{"formula": "monoclinic SrBiO2Cl", "sg": "P21/m", "xc": "HSE06 hybrid DFT", "volume [Å³/atom]": 22.1}
{"formula": "hexagonal ordered Ba0.25Sr0.75S", "sg": "P63/mmc", "xc": "r2SCAN meta-GGA", "volume [Å³/atom]": 29.0}
{"formula": "monoclinic Sr2PtZn", "sg": "P21/m", "xc": "r2SCAN+SOC", "volume [Å³/atom]": 28.5}
{"formula": "Ba9Bi2AsO3", "sg": "P-3m1", "xc": "GGA-PBEsol", "volume [Å³/atom]": 30.1}
{"formula": "MgHgZn2Te3Se", "sg": "Cm", "xc": "HSE06 hybrid DFT", "volume [Å³/atom]": 30.0}
{"formula": "orthorhombic K3H2F", "sg": "Immm", "xc": "r2SCAN meta-GGA", "volume [Å³/atom]": 21.0}
{"formula": "monoclinic TiGeO4", "sg": "C2/m", "xc": "HSE06 hybrid DFT", "volume [Å³/atom]": 10.8}
{"formula": "monoclinic ordered In0.4Ga0.4Al0.2As0.6Sb0.4", "sg": "Cm", "xc": "r2SCAN meta-GGA", "volume [Å³/atom]": 27.4}
{"formula": "monoclinic Zr4CO", "sg": "P2/m", "xc": "SevenNet-l3i5 (machine-learned potential)", "volume [Å³/atom]": 16.4}
{"formula": "monoclinic Nb3VB4", "sg": "Pc", "xc": "r2SCAN meta-GGA", "volume [Å³/atom]": 10.9}
{"formula": "hexagonal Nb2Co3Al", "sg": "P63/mmc", "xc": "GGA-PBEsol", "volume [Å³/atom]": 12.8}
{"formula": "tetragonal Ba2AgO4", "sg": "I4/mmm", "xc": "GGA-PBEsol", "volume [Å³/atom]": 15.7}
{"formula": "BaMg2Bi2", "sg": "I4/mmm", "expt.": "BaMg2Bi2 (P-3m1): volume = 33.63 Å³/atom (diffraction)", "xc": "PET-OMAD-S (machine-learned potential)", "volume [Å³/atom]": 31.5}
{"formula": "monoclinic ordered Hf2NiAs0.75P0.25", "sg": "Cm", "xc": "GGA-PBEsol", "volume [Å³/atom]": 16.5}
{"formula": "tetragonal Ti4MnTe4", "sg": "I4/m", "xc": "GGA-PBEsol", "volume [Å³/atom]": 20.3}
{"formula": "cubic Ti5Ni3", "sg": "Im-3m", "xc": "EAM (force field)", "volume [Å³/atom]": 15.2}
{"formula": "SrCa5Zn4Ga2", "sg": "P3m1", "xc": "MACE-MPA-0 (machine-learned potential)", "volume [Å³/atom]": 25.8}
{"formula": "orthorhombic CaMgS2", "sg": "Pmmn", "xc": "PET-OMat-S (machine-learned potential)", "volume [Å³/atom]": 21.8}
{"formula": "orthorhombic Nb8InHgAl2C4", "sg": "Imm2", "xc": "r2SCAN meta-GGA", "volume [Å³/atom]": 15.2}
{"formula": "rhombohedral MgNi4P2", "sg": "R-3m", "xc": "r2SCAN+rVV10", "volume [Å³/atom]": 12.4}
{"formula": "Zr5Zn", "sg": "P4/mmm", "xc": "PET-MAD-S 1.6 (machine-learned potential)", "volume [Å³/atom]": 21.9}
{"formula": "rhombohedral Ti2PbN", "sg": "R-3m", "xc": "MACE-MPA-0 (machine-learned potential)", "volume [Å³/atom]": 15.4}
{"formula": "tetragonal TiPtAl5", "sg": "P4/mmm", "xc": "r2SCAN meta-GGA", "volume [Å³/atom]": 16.3}
{"formula": "orthorhombic Ti2V2Cu", "sg": "Fmmm", "xc": "GGA-PBEsol", "volume [Å³/atom]": 14.0}